According to PBEsol, KHfO3 [C2/m, no. 12] has a lowest Γ-point phonon frequency excluding acoustic modes (imaginary reported as negative) of 91.62 1/cm, an average ε∞ of 3.796 and an orientationally averaged refractive index in the long-wavelength limit of 1.948.

According to PBEsol, RbKO [F-43m, no. 216] has a lowest Γ-point phonon frequency excluding acoustic modes (imaginary reported as negative) of 130.5 1/cm, an average ε∞ of 3.401, an E_onset (α = 10 μm⁻¹) of 3.065 eV, a reflectance at 589 nm of 13.24 %, a 589 nm refractive index of 2.144 and an optical constant k at λ = 589 nm of 0.005.

According to r2SCAN, tetragonal Pt2Si (uniaxial strain ∥ [001]: +1%) has a lowest Γ-point phonon frequency excluding acoustic modes (imaginary reported as negative) of 130.8 1/cm, a ρph(300 K) in the ab plane of 4.661 μΩ cm, a c-axis ρe-ph at 300 K of 3.444 μΩ cm, a λ of 0.256 and an electronic mean free path ℓ at 300 K of 35.18 nm. Experimentally, Pt2Si (I4/mmm) has a resistivity of 35.2 μΩ cm (film, 295 K, four-point probe).

According to PBEsol, In3N2As [P3m1] has a lowest Γ-point phonon frequency excluding acoustic modes (imaginary reported as negative) of 39.99 1/cm.

According to r2SCAN, WNi6Zn [P4/mmm, no. 123] has a lowest Γ-point phonon frequency excluding acoustic modes (imaginary reported as negative) of 136.0 1/cm.

According to r2SCAN, In3BP2Sb2 [Cm, no. 8] has a lowest Γ-point phonon frequency excluding acoustic modes (imaginary reported as negative) of -237.0 1/cm.

At the PBEsol level, LaYO3 [P3m1, no. 156] (-0.75% (0001) biaxial strain) shows a lowest Γ-point phonon frequency excluding acoustic modes (imaginary reported as negative) of 119.5 1/cm, a directionally averaged lattice thermal conductivity κL at 300 K of 4.961 W m-1 K-1, a κph(300 K) perpendicular to the c axis of 4.929 W m-1 K-1, a c-axis lattice thermal conductivity at 300 K of 5.024 W m-1 K-1 and an isotopically pure lattice thermal conductivity κ_pure at 300 K, averaged over x, y and z of 4.962 W m-1 K-1.

At the HSE06 level, A15 Nb3Rh (uniaxial strain ∥ [110]: -1%) shows a lowest Γ-point phonon frequency excluding acoustic modes (imaginary reported as negative) of 111.2 1/cm.

At the r2SCAN level, Na2PbHgCl6 [R3, no. 146] (uniaxial [1-100] strain of +1.5%, laterally clamped) shows a lowest Γ-point phonon frequency excluding acoustic modes (imaginary reported as negative) of 51.78 1/cm, an average ε∞ of 3.495 and an orientationally averaged refractive index in the long-wavelength limit of 1.870.

According to LDA, W2IrPt [P4/mmm, no. 123] has a lowest Γ-point phonon frequency excluding acoustic modes (imaginary reported as negative) of 97.72 1/cm.

According to r2SCAN, ZnMn3Te4 [R3m] (remark: not the ground state) has a lowest Γ-point phonon frequency excluding acoustic modes (imaginary reported as negative) of 27.49 1/cm.

According to Stillinger-Weber (force field), Cd4Hg2S3TeSe2 [Cm] (-3.6% biaxial strain in the (001) plane, other dimensions held) has a lowest Γ-point phonon frequency excluding acoustic modes (imaginary reported as negative) of 52.87 1/cm.

According to PBEsol, In2Al4P5Bi [P3m1, no. 156] has a lowest Γ-point phonon frequency excluding acoustic modes (imaginary reported as negative) of 24.41 1/cm.

According to BEEF-vdW, Ta4Cr3 [P6/mmm, no. 191] has a lowest Γ-point phonon frequency excluding acoustic modes (imaginary reported as negative) of 107.8 1/cm.

At the HSE06 level, TaAu [Cmme, no. 67] (at p = 10 GPa) shows a lowest Γ-point phonon frequency excluding acoustic modes (imaginary reported as negative) of 51.26 1/cm.

According to PBEsol, Ti5VAu2 [P-4m2, no. 115] has a lowest Γ-point phonon frequency excluding acoustic modes (imaginary reported as negative) of 105.8 1/cm, a ρph(300 K) in the ab plane of 27.71 μΩ cm, a c-axis ρe-ph at 300 K of 42.17 μΩ cm, a λ of 0.284 and an electronic mean free path ℓ at 300 K of 4.980 nm.